Calculated properties

Within r²SCAN, a (201̄) slab of Y₂GeO₅ (space group C2/c, no. 15) (outermost layer O, subsurface O, from the bulk band edges) is found to have an ionization energy of 6.81 eV. A (101̄0) slab of Y₆ZnGe₂S₁₄ (space group P3, no. 143) (outermost layer a half layer of Zn, subsurface 2 S, from the bulk band edges) was studied in r²SCAN, where its ionization energy equals 5.75 eV. Within r2SCAN+rVV10, a (101̄1) slab of RbTbS₂ (space group R3̄m, no. 166) (outermost layer a half layer of Rb, subsurface S, from the bulk band edges) (remark: 4f levels left out) is found to have an ionization energy of 4.56 eV. A (011̄5) slab of AuScO₂ (space group R3̄m, no. 166) (outermost layer a half layer of Au, subsurface O, from the bulk band edges) was studied in r²SCAN, where its ionization energy equals 4.80 eV. A (010) slab of Cu₂InAlSe₃S (space group P1, no. 1) (outermost layer Cu, subsurface Se, from the bulk band edges) was studied in r²SCAN, where its ionization energy equals 5.21 eV. The (110) surface of Sr2Ca2As2O (space group I4/mmm) (ending in half a plane of Ca over Sr2As2O, from the bulk band edges) was studied in r2SCAN+rVV10, where its ionization energy equals 2.56 eV. A (101̄0) slab of Ba₃BiN (space group P6₃/mmc, no. 194) (outermost layer Bi, subsurface Ba, from the bulk band edges) was studied in HSE, where its ionization energy equals 3.38 eV. When SrTiO3 (cubic perovskite, Pm-3m) is measured, the ionisation energy is 7.5 eV ((001) face, photoelectron spectroscopy). Within HSE, a (101) slab of tetragonal SrTiO₃ (outermost layer a half layer of SrO₃, subsurface Ti, SrO₃ and Ti, from the bulk band edges) is found to have an ionization energy of 6.91 eV. A (101̄1) slab of Cs₂KVF₆ (space group R3̄m, no. 166) (outermost layer a half layer of K, subsurface Cs, from the bulk band edges) was studied in HSE, where its ionization energy equals 3.83 eV. The (1-10) surface of C8H8NO9Pr (space group P-1) (ending in half a plane of H over C, H, HO, 2 H, CO, C and CHO3, from the bulk band edges) was studied in r2SCAN+rVV10 (remark: 4f levels left out), where its ionization energy equals 5.58 eV. A (100) slab of KCa(NH₂)₃ (space group P2₁/c, no. 14) (outermost layer a half layer of H, subsurface a half layer of H and N, from the bulk band edges) was studied in r²SCAN, where its ionization energy equals 3.85 eV. The (010) surface of Hf3TiO8 (space group P-1) (ending in 2 O over O, from the bulk band edges) was studied in HSE, where its ionization energy equals 8.45 eV. Within HSE, the (100) surface of C4H6AgN3 (space group I-42d) (ending in 2 H over NH2 (out of C2NH2), 2 C, 2 C (out of C2NH2) and 2 H, from the bulk band edges) is found to have an ionization energy of 6.39 eV. A (001) slab of KPO₂F₂ (space group Pnma, no. 62) (outermost layer 2 F, subsurface K, from the bulk band edges) was studied in HSE, where its ionization energy equals 8.41 eV. Within r²SCAN, the (110) surface of ZnBeSe2 (space group Pna21) (ending in Se over Be, from the bulk band edges) is found to have an ionization energy of 6.02 eV. The (0001) surface of La11Mn3C18 (space group R-3) (ending in La over La9Mn3C18, from the bulk band edges) was studied in HSE, where its ionization energy equals 3.32 eV. Within r2SCAN+rVV10, a (130) slab of HfS₃ (space group Cmcm, no. 63) (outermost layer S, subsurface S (out of HfS), Hf (out of HfS), S and S, from the bulk band edges) is found to have an ionization energy of 5.83 eV. Within r²SCAN, a (100) slab of TiSiO₄ (space group F4̄3m, no. 216) (outermost layer a half layer of O, subsurface Ti, from the bulk band edges) is found to have an ionization energy of 7.74 eV. The (101) surface of La7GdO12 (space group I212121) (ending in La over LaGdO6, from the bulk band edges) was studied in r²SCAN, where its ionization energy equals 4.49 eV. Within r2SCAN+rVV10, the (01-18) surface of HgCdS2 (space group R3m) (ending in CdS (out of HgCdS2) over HgCdS2, from the bulk band edges) is found to have an ionization energy of 6.19 eV. Within HSE, a (100) slab of Sr₂ZnSi₂O₇ (space group P4̄2₁m, no. 113) (outermost layer O, subsurface Sr, from the bulk band edges) is found to have an ionization energy of 7.87 eV. Within r2SCAN+rVV10, a (001) slab of MgHg₄Te₅ (space group I4̄m2, no. 119) (outermost layer a half layer of Hg, subsurface Te, Hg, Te and Mg, from the bulk band edges) is found to have an ionization energy of 4.98 eV. A (110) slab of AgMg₂InSe₄ (space group I4̄2m, no. 121) (outermost layer Mg₂Se₂, subsurface AgInSe₂, from the bulk band edges) was studied in HSE, where its ionization energy equals 6.48 eV. A (111) slab of NiMnSc₂O₆ (space group P2₁/c, no. 14) (outermost layer 3 O, subsurface 2 O, from the bulk band edges) was studied in r2SCAN+U, where its ionization energy equals 6.73 eV. Within r²SCAN, the (010) surface of Ba7In2Se6F8 (space group C2/m) (ending in Ba7In2Se6F8 over Ba7In2Se6F8, from the bulk band edges) is found to have an ionization energy of 4.37 eV. A (110) slab of HgBeS₂ (space group Pna2₁, no. 33) (outermost layer S, subsurface Be, from the bulk band edges) was studied in HSE, where its ionization energy equals 6.56 eV. Within HSE, a (101̄2) slab of Ca₆FeN₅ (space group P6₃/mcm, no. 193) (outermost layer Ca, subsurface N, Ca, N, Ca and Fe, from the bulk band edges) is found to have an ionization energy of 2.42 eV. A (011̄2) slab of Mg₂CoCr₃S₈ (space group R3̄m, no. 166) (outermost layer a half layer of Cr, subsurface 2 S, from the bulk band edges) was studied in r²SCAN, where its ionization energy equals 6.54 eV. Within HSE, a (010) slab of Ba₅TeSe₄ (space group Immm, no. 71) (outermost layer Ba₅TeSe₄, subsurface Ba₅TeSe₄, from the bulk band edges) is found to have an ionization energy of 4.76 eV. A (210) slab of RbBF₄ (space group Pnma, no. 62) (outermost layer F, subsurface F and RbBF₂, from the bulk band edges) was studied in HSE, where its ionization energy equals 10.72 eV. Within HSE, a (112̄0) slab of AcCl₃ (space group P6₃/m, no. 176) (outermost layer Cl, subsurface Cl, from the bulk band edges) is found to have an ionization energy of 8.71 eV. Within HSE, a (010) slab of CaFeGaO₄ (space group Cmcm, no. 63) (outermost layer a half layer of O, subsurface FeGa, from the bulk band edges) is found to have an ionization energy of 8.83 eV.